Computed values

DFT (r2SCAN) gives CuGaMnO4 [C2/c] an E_form of -1.7 eV atom⁻¹.

hybrid DFT (HSE06) gives potassium-exchanged natrolite (K2Al2Si3O10·2H2O) a calculated Eg of 6.7 eV.

PBEsol+DMFT at 600 K with a fixed double counting, paramagnetic gives L10 CoNi (double counting: fixed, kelvin: 600) a DMFT-calculated electronic gap of the paramagnet of 0.0 eV, a DMFT mass enhancement of 2.3, a DMFT Sommerfeld coefficient Cel/T per formula unit of 39.4 mJ/(mol K²), a largest long-lived local moment along one axis in paramagnetic DMFT of 1.0 μ_B and a largest equal-time local moment along one axis in DMFT of 1.68 μ_B.

DFT (r2SCAN) gives RbBiIn2O6 [P63/m] a mean atomic volume of 19 Å³/atom.

r2SCAN+rVV10 predicts that CsF5Pd [Immm] (spin-restricted) has a calculated Eg of 2.0 eV.

hybrid DFT (HSE06) predicts that CaLi2O4Ti [I-42m] has an E_form of -2.8 eV atom⁻¹.

DFT (r2SCAN) gives InO3Ta [Fd-3m] a crystal density of 7.71 g/cm3, an energy relative to the most stable decomposition products of 58 meV atom⁻¹, a crystal binding energy relative to isolated atoms of 6.21 eV atom⁻¹ and a total DOS at the Fermi energy of 0.05 per eV per atom.

DFT (r2SCAN) predicts that LaI3 (lanthanum iodide) [P-62m] has an E_form of -1.8 eV atom⁻¹. Experimentally, LaI3 (Cmcm) has a formation enthalpy of -669.4 kJ/mol, or -1.734 eV/atom.

hybrid DFT (HSE06) gives As2Hg [I4122] a calculated Eg of 0.0 eV.

DFT (r2SCAN) gives Cu3MgNa2O6 [P-1] a mean atomic volume of 11 Å³/atom.

DFT (r2SCAN) gives BeHfSi [P63/mmc] a net magnetization of 0.0 Bohr magnetons per atom.

DFT (r2SCAN) predicts that HfMnSi [Pnma] has a modulus of rigidity (G) of 105 GPa and a modulus of elasticity in tension of 251 GPa.

r2SCAN+rVV10 predicts that Sn2OF5 [C2/m] has a crystal density of 5.16 g/cm3, an energy relative to the most stable decomposition products of -18 meV atom⁻¹ and a crystal binding energy relative to isolated atoms of 4.31 eV atom⁻¹.

r2SCAN+rVV10 gives Na4SiS4 (sodium orthothiosilicate) [P-43m] a mean atomic volume of 23 Å³/atom.

DFT (PBE) predicts that BrScSe [Pmmn] has a calculated Eg of 1.6 eV.

DFT (PBE) predicts that BBeNi [Cmcm] has a bulk modulus B of 193 GPa.

DFT (r2SCAN) predicts that GdGeNi [Pnma] has an E_form of -0.8 eV atom⁻¹.

PBEsol, Reuss's bound at 300 K gives AgGaSiS4 [I-4] a bulk modulus in the Reuss approximation at 300 K calculated with the PBEsol functional of 41 GPa.

DFT (PBEsol) gives ZnAl7 [Fm-3m] an E_form of 0.0 eV atom⁻¹.

DFT (r2SCAN) predicts that Ir13Pt2Sc5 [P4/mmm] has a modulus of rigidity (G) of 126 GPa and a modulus of elasticity in tension of 324 GPa.

DFT (r2SCAN) predicts that Ba4Mo13N7O14 [Pmna] has a mean atomic volume of 12 Å³/atom.

hybrid DFT (HSE06) predicts that CuGaS2 (copper gallium sulfide) [Cm] has a calculated min. direct gap of 1.60 eV. Measurements on CuGaS2 (I-42d) find a band gap of 2.53 eV (with an exciton binding energy of 29 meV added, extrapolated to 0 K, by photoluminescence, on a single crystal).

DFT (r2SCAN) gives CaFe3N4 [I-42m] a crystal density of 4.62 g/cm3, a crystal binding energy relative to isolated atoms of 4.70 eV atom⁻¹ and a total DOS at the Fermi energy of 0.304 per eV per atom.

DFT (r2SCAN) predicts that PbCO3 (lead carbonate) [R3m] has a crystal density of 6.74 g/cm3, an energy relative to the most stable decomposition products of 15 meV atom⁻¹ and a crystal binding energy relative to isolated atoms of 5.27 eV atom⁻¹. Measurements on PbCO3 (Pnma) find a cohesive energy of 2358.3 kJ/mol (standard enthalpy of atomisation at 298 K). Measurements on PbCO3 (cerussite, Pnma) find a density of 6.6 g/cm³ (average for mineral).